r²SCAN gives RbTlSe2O8 in P321 a volume of 16.8 Å³/atom.
HSE06 gives MoW2Te2Se4 in Amm2 a computed band gap E_g of 1.54 eV.
r2SCAN+rVV10 predicts that Mg2PI in R-3m has an electron effective mass for density of states calculations of 2.28 m0, a smallest principal value of the conduction-band effective mass tensor of 0.33 m0, a heaviest principal electron mass of 4.05 m0, a vertical energy gap from the conduction band edge to the next band up of 0.14 eV, a hole density-of-states effective mass of 2.25 m0 and a smallest principal effective mass of holes of 0.36 m0.
vdW-DF-cx gives Pd2Te in Cmcm a volume of 19.9 Å³/atom.
a learned potential, harmonic, on a structure that the potential relaxed and DFT didn't predicts that In2RhZr2Li in P4/mmm has a lowest Γ-point optical phonon frequency from a machine-learned potential (negative if imaginary) of 63 cm⁻¹, a MLIP highest zone-center phonon frequency without the non-analytical correction of 351 cm⁻¹, a phonon ω_min over cell-doubling q (ML potential, < 0 if imaginary) of 26 cm⁻¹, an imaginary soft-mode frequency from an ML potential (most negative value, 0 if none) of 0 cm⁻¹, a highest phonon wavenumber calculated with a machine-learning force field of 372 cm⁻¹ and a ⟨ω_ph⟩ (ML potential) of 157 cm⁻¹.
r2SCAN+rVV10 with independent particles and HSE06's gap gives Cu3K3As2 in R-3m an independent-particle electronic dielectric constant of 7.05, a variation of the optical absorption onset with polarisation of 0.76 eV, a theoretical maximum solar cell efficiency for a film 500 nm thick of 21.0 % and an absorption coefficient at 589 nm of 2.20 per μm.
When MgTa2O6 (P42/mnm) is measured, the band gap is 4.28 eV (absorption edge in optical transmission). HSE06 gives trirutile-type magnesium tantalate a computed band gap E_g of 4.44 eV.
PBEsol predicts that La3GaO in Pm-3m has a crystallographic density D_x of 6.92 g/cm³ and a density of states at the Fermi level of 0.60 per eV per atom.